compound; space group; case; expt.; functional; remark; result
Mg2ZnO3; -; (001) film, about 13 Å thick ({100} on the underlying cubic axes), with Hg for the outermost Zn; -; LDA; -; work function 3.8 eV
Al7Ba2Ge; P-4m2, #115; -; -; r²SCAN; -; density of states within about 0.4 eV of the Fermi level 0.261 states/eV per atom
Sc4IrNi2; R-3m; neutral H interstitial, 28-atom cell; -; r²SCAN; -; density of states within about 0.4 eV of the Fermi level 0.520 states/eV per atom
ordered LaIn0.2Al0.8; P4/mmm, #123; Zn-on-Al substitution (ZnAl) (site 2 of 2), substitution level 1/16; -; r²SCAN; -; "lattice constant a 3.858 Å; lattice constant c 18.94 Å; mean distance from the doped site to its 8 nearest neighbours 3.275 Å; change in volume per atom -0.600 %"
Ni2Ir; I4/mmm, #139; Pt-on-Ir substitution (PtIr), 20% Pt substitution; -; OFR2; doubtful; "net spin moment of the cell 3.923 μB; largest spin moment on one atom 0.335 μB"
In3Rh4Mg; I4/mmm, #139; -; -; MVS; -; density of states within about 0.4 eV of the Fermi level 0.241 states/eV per atom
FeSb2O6; -; (100)-oriented film, approximately 9 Å thick, with Se on the outermost O sites; -; HISS; doubtful: the run may have ended in a false, metastable or unconverged electronic or spin state; calculated band gap 0.0 eV
Mg2NiO4; Imma; Pd substituting for Ni, 1 in 8; -; r²SCAN; -; "lattice constant a 5.812 Å; lattice constant b 5.819 Å; lattice constant c 8.385 Å; mean distance from the doped site to its 6 nearest neighbours 2.013 Å; change in volume per atom 1.048 %"
Ga3Hf; Fmmm, #69; -; Ga3Hf (I4/mmm): volume = 17.01 Å³/atom (diffraction); MACE-MPA-0 (machine-learned potential); -; volume 17 Å³ per atom
1T-ZrTe2; P-3m1, #164; Ru-on-Zr substitution (RuZr), substitution level 1/9; -; r²SCAN; -; density of states within about 0.4 eV of the Fermi level 0.324 states/eV per atom
Cu2NiLa; P-1, #2; (001) face, slab thickness = 12.0 Å; -; GGA-PBEsol; -; density of states within about 0.2 eV of the Fermi level 0.625 states/eV per atom
CaAuAl4Ge2; R-3m; neutral Ge vacancy, 32-atom cell; -; r²SCAN; -; "mean outward shift of the defect site's first shell of neighbours -0.056 Å; largest shift of a host atom 0.265 Å"
Ga4PAs2Sb; P-42m, #111; neutral O interstitial (O_{i}), 32 atoms per supercell; -; HSE06; -; "calculated widest gap near the Fermi level 1.005 eV; calculated gap between filled and empty levels 1.005 eV"
YNbNi2Sn2; R3m; -; -; optB88-vdW; -; "calculated widest gap near the Fermi level 0.410 eV; calculated gap between filled and empty levels 0.410 eV"
SnSiGe2; P1; neutral Ge vacancy (site 3 of 8), 32-atom cell, from the pure elements; -; SCAN; doubtful: it includes the strain energy of another functional's geometry; formation energy 2.0 eV
NiCuAl; Cmcm; (010) surface, 5.9 Å film; -; r²SCAN; -; "mean distance to the nearest neighbour 2.453 Å; distance between the film's outermost nuclei 4.125 Å; shortest distance between two atoms 2.443 Å"